First-principles data

Compound & Space group & Theory & Result & measured \\
\hline
HfRuCoAl & F-43m & HSE06 & isotropic Poisson ratio (VRH) 0.233; polycrystalline longitudinal elastic wave velocity v$_l$ 6.001 km s⁻¹; aggregate shear-wave velocity V$_S$ 3.539 km s⁻¹; Debye temperature from elastic constants 481.9 K & - \\
HfZr3CN3 & Pm-3m & HSE03 & isotropic Poisson ratio (VRH) 0.218; polycrystalline longitudinal elastic wave velocity v$_l$ 7.691 km s⁻¹; aggregate shear-wave velocity V$_S$ 4.617 km s⁻¹; Debye temperature from elastic constants 663.2 K & - \\
Sc6Al2BO & Fm-3m & PBEsol & isotropic Poisson ratio (VRH) 0.190; polycrystalline longitudinal elastic wave velocity v$_l$ 7.817 km s⁻¹; aggregate shear-wave velocity V$_S$ 4.838 km s⁻¹; Debye temperature from elastic constants 608.4 K & - \\
antifluorite potassium selenide & - & PET-OMAD-S (machine-learned potential) & isotropic Poisson ratio (VRH) 0.292; polycrystalline longitudinal elastic wave velocity v$_l$ 3.336 km s⁻¹; aggregate shear-wave velocity V$_S$ 1.807 km s⁻¹; Debye temperature from elastic constants 180.6 K & - \\
Ru$_3$NbB & Pm$\bar{3}$m, No. 221 & HSE06 & isotropic Poisson ratio (VRH) 0.233; polycrystalline longitudinal elastic wave velocity v$_l$ 7.363 km s⁻¹; aggregate shear-wave velocity V$_S$ 4.344 km s⁻¹; Debye temperature from elastic constants 609.0 K & - \\
BaKP & F$\bar{4}$3m, No. 216 & PBEsol+D3(BJ) & isotropic Poisson ratio (VRH) 0.312; polycrystalline longitudinal elastic wave velocity v$_l$ 3.686 km s⁻¹; aggregate shear-wave velocity V$_S$ 1.927 km s⁻¹; Debye temperature from elastic constants 197.8 K & - \\
BaTiF6 & Fm-3m & vdW-DF-cx & isotropic Poisson ratio (VRH) 0.357 & - \\
Nowotny–Juza lithium zinc nitride & - & PBEsol & isotropic Poisson ratio (VRH) 0.206; polycrystalline longitudinal elastic wave velocity v$_l$ 7.087 km s⁻¹; aggregate shear-wave velocity V$_S$ 4.315 km s⁻¹; Debye temperature from elastic constants 669.9 K & - \\
BiBaNa & F$\bar{4}$3m, No. 216 & PBEsol & isotropic Poisson ratio (VRH) 0.317; polycrystalline longitudinal elastic wave velocity v$_l$ 2.625 km s⁻¹; aggregate shear-wave velocity V$_S$ 1.359 km s⁻¹; Debye temperature from elastic constants 130.6 K & - \\
rock-salt lanthanum monoselenide & - & PBEsol & isotropic Poisson ratio (VRH) 0.303; polycrystalline longitudinal elastic wave velocity v$_l$ 4.346 km s⁻¹; aggregate shear-wave velocity V$_S$ 2.309 km s⁻¹; Debye temperature from elastic constants 255.3 K & Debye temperature = 231 K (calorimetric, low-temperature specific heat) \\
Cu$_3$SbS$_4$ & P$\bar{4}$3m, No. 215 & optB88-vdW & isotropic Poisson ratio (VRH) 0.364; polycrystalline longitudinal elastic wave velocity v$_l$ 4.595 km s⁻¹; aggregate shear-wave velocity V$_S$ 2.127 km s⁻¹; Debye temperature from elastic constants 260.6 K & - \\
A15 PdTi$_3$ & - & r2SCAN & isotropic Poisson ratio (VRH) 0.365; polycrystalline longitudinal elastic wave velocity v$_l$ 5.633 km s⁻¹; aggregate shear-wave velocity V$_S$ 2.601 km s⁻¹; Debye temperature from elastic constants 345.7 K & - \\
NaSrBa$_2$ & Pmmm, No. 47 & PBEsol & isotropic Poisson ratio (VRH) 0.253; polycrystalline longitudinal elastic wave velocity v$_l$ 2.266 km s⁻¹; aggregate shear-wave velocity V$_S$ 1.303 km s⁻¹; Debye temperature from elastic constants 115.5 K & - \\
AuBa$_2$Sb & Fm$\bar{3}$m, No. 225 & PBEsol & isotropic Poisson ratio (VRH) 0.281; polycrystalline longitudinal elastic wave velocity v$_l$ 2.899 km s⁻¹; aggregate shear-wave velocity V$_S$ 1.599 km s⁻¹; Debye temperature from elastic constants 164.9 K & - \\
Mg$_2$Ca$_6$N & Fm$\bar{3}$m, No. 225 & PBEsol & isotropic Poisson ratio (VRH) 0.287; polycrystalline longitudinal elastic wave velocity v$_l$ 5.016 km s⁻¹; aggregate shear-wave velocity V$_S$ 2.743 km s⁻¹; Debye temperature from elastic constants 294.5 K & - \\
SnTiBa$_2$S$_6$ & Fm$\bar{3}$m, No. 225 & LDA & isotropic Poisson ratio (VRH) 0.292; polycrystalline longitudinal elastic wave velocity v$_l$ 5.203 km s⁻¹; aggregate shear-wave velocity V$_S$ 2.818 km s⁻¹; Debye temperature from elastic constants 331.1 K & - \\